Computed values

SrLi2Ag (Cmcm) by HSE06 -> calculated band gap 0.00 eV
GeSc2Te4 (I-4m2) by r²SCAN -> calculated band gap 0.47 eV
Sr2CrNbO6 (Fm-3m), FM state by HSE06 -> calculated band gap 3.21 eV [experiment: Sr2CrNbO6 (Fm-3m): band gap = 2.36 eV (diffuse reflectance)]
C6H11NO2 (P-1), uniaxial [010] strain of +0.5% by r2SCANh (remark: doubtful: a label or description may not fit the structure that was computed) -> calculated band gap 6.26 eV
tetragonal strontium titanate, ε_biax = +0.75% in the (110) plane by r2SCAN+rVV10 -> calculated band gap 2.23 eV [experiment: unstrained SrTiO3 (perovskite, I4/mcm): band gap = 3.22 eV (single crystal, 8 K, photoluminescence)]
C5H5Cl3Zr (P21/m), at 1.5 GPa by rVV10 -> calculated band gap 3.07 eV
Mg7S2Te5 (R3m) by r²SCAN -> calculated band gap 2.24 eV
germanium dioxide (C2/m) by DD-RSH-CAM+SOC -> calculated band gap 9.44 eV [experiment: GeO2 (rutile, P42/mnm): band gap = 4.6 eV (single crystal, spectroscopic ellipsometry)]
Ag2Se3 (Immm) by HSE03+SOC -> calculated band gap 0.00 eV
GeH3BCl5NSi (P21/m), at 1 GPa by HSE06+D3(BJ) -> calculated band gap 6.07 eV
CO2 (P42/mnm), at 8 GPa by PBEsol+D3(BJ) -> calculated band gap 6.55 eV
VRh (Pmma), same cell size and shape as TaRh by optB88-vdW -> calculated band gap 0.00 eV
HfZrTaS6, two-dimensional crystal, +2.4% equibiaxial in-plane strain by HSE06 -> calculated band gap 0.00 eV
CoSc2O (R-3m), ε = -3% along [0001], all other strain components zero by HSEsol -> calculated band gap 0.00 eV
CaCo3V4O12 (Im-3) by HSE06 (remark: doubtful: the run may have ended in a false, metastable or unconverged electronic or spin state) -> calculated band gap 0.00 eV
KMg4Bi3 (R-3m) by HSEsol -> calculated band gap 0.44 eV
Pb2ZrTiO6 (P4mm) by PBEsol -> calculated band gap 1.68 eV
CuHg2AlSe4 (Cm), uniaxial [001] strain of +2% by HSE06 -> calculated band gap 0.61 eV
FePt3 (P4/mmm) by PBEsol+DMFT -> calculated band gap 0.00 eV
SbNSe (P21/c), ε_biax = -1% in the (001) plane by HSE06+D3(BJ) -> calculated band gap 1.46 eV
Pb2Ti3O8 (C2/m) by PBEsol0 -> calculated band gap 3.56 eV
Nb2MoO8 (Cmm2), P = 5 GPa by GLLB-SC -> calculated band gap 2.95 eV
CuNbO3 (P21/c), +1% biaxial strain in the (001) plane by HSE12s -> calculated band gap 2.13 eV [experiment: unstrained CuNbO3 (C2/m): band gap = 2.0 eV]
PbGe3Te4 (Pm) by SCAN0 (remark: doubtful: the cells may differ in a second way, such as a distortion that only some of them made, so their differences needn't come from the stated change) -> calculated band gap 1.56 eV